alpha-MgCl2 (R-3m): calculated and measured properties

Lattice constant c. Calculations give 17.41 Å with rVV10, 17.42 Å with r²SCAN+D3(BJ), 17.57 Å with PBE+D3(BJ), 18.03 Å with HSE06+D3 and 17.45 Å with rev-vdW-DF2. Experiment gives 17.795 Å, 17.75 Å (CdCl2 type) and 17.63 Å (chloromagnesite, X-ray diffraction).

Lattice constant a. Calculations give 3.608 Å with r²SCAN+D3(BJ), 3.617 Å with PBE+D3(BJ), 3.631 Å with rev-vdW-DF2, 3.63 Å with HSE06+D3 and 3.658 Å with rVV10. Measurements give 3.632 Å.

Formation energy. Calculations give -2.209 eV/atom with DFT-LDA, -2.099 eV/atom with optB86b-vdW, -2.221 eV/atom with r²SCAN+D3(BJ), -2.194 eV/atom with RPA@r²SCAN, -2.154 eV/atom with PET-OMat-S+D3(BJ) (machine-learned potential), -2.014 eV/atom with PBE+D3(BJ), -2.072 eV/atom with rev-vdW-DF2, -2.084 eV/atom with rVV10, -2.226 eV/atom with PET-MAD-S 1.6+D3(BJ) (machine-learned potential), -2.164 eV/atom with r2SCAN meta-GGA, -2.028 eV/atom with PBEsol+D3(BJ), -1.981 eV/atom with PBE+D3, -2.129 eV/atom with optPBE-vdW and -2.013 eV/atom with PBEsol+D3. Experiment gives -641.7 kJ/mol, or -2.217 eV/atom (formation enthalpy, 298 K, reviewed thermochemical data) and -642 kJ/mol, or -2.22 eV/atom (formation enthalpy, CdCl2 type).

Band gap. Calculations give 5.85 eV with TM, 5.19 eV with LDA+SOC, 6.44 eV with r2SCAN meta-GGA, 8.55 eV with GW (G₀W₀@r²SCAN), 8.07 eV with GW (G₀W₀@PBEsol), 9.02 eV with DD-RSH-CAM, 9.02 eV with DSH, 7.05 eV with HSE06+D3, 8.14 eV with GW (G₀W₀@PBE), 8.36 eV with evGW0@PBEsol, 6.96 eV with HSE06@PBE, 6.75 eV with HSE03, 5.20 eV with DFT-LDA and 5.46 eV with WC. Measurements give 9.2 eV and 7.5 eV (estimated from Cl K X-ray emission and absorption spectra).

Density. Calculations give 2.382 g/cm³ with PBE+D3(BJ), 2.304 g/cm³ with HSE06+D3, 2.26 g/cm³ with r2SCAN meta-GGA, 2.38 g/cm³ with r²SCAN+rVV10, 2.379 g/cm³ with rev-vdW-DF2, 2.351 g/cm³ with rVV10, 2.415 g/cm³ with r²SCAN+D3(BJ), 2.31 g/cm³ with vdW-DF-cx and 2.36 g/cm³ with optB86b-vdW. Measurements give 2.316 g/cm³ (293 K).

Volume. Calculations give 22.52 Å³/atom with revPBE+D3, 22.13 Å³/atom with r²SCAN+rVV10, 22.26 Å³/atom with r²SCAN+D4, 20.87 Å³/atom with PBEsol+D3(BJ), 22.27 Å³/atom with r²SCAN+D3(BJ)-ATM, 22.13 Å³/atom with PET-MAD-S 1.6+D3(BJ) (machine-learned potential), 21.89 Å³/atom with MACE-MPA-0+D3(BJ) (machine-learned potential), 20.98 Å³/atom with PET-OMAD-S+D3(BJ) (machine-learned potential), 22.81 Å³/atom with vdW-DF-cx, 21.82 Å³/atom with r²SCAN+D3(BJ), 20.88 Å³/atom with DFT-LDA, 22.05 Å³/atom with PET-OMat-S+D3(BJ) (machine-learned potential), 23.31 Å³/atom with r2SCAN meta-GGA and 22.89 Å³/atom with optPBE-vdW. Measurements give 21.88 Å³/atom (diffraction).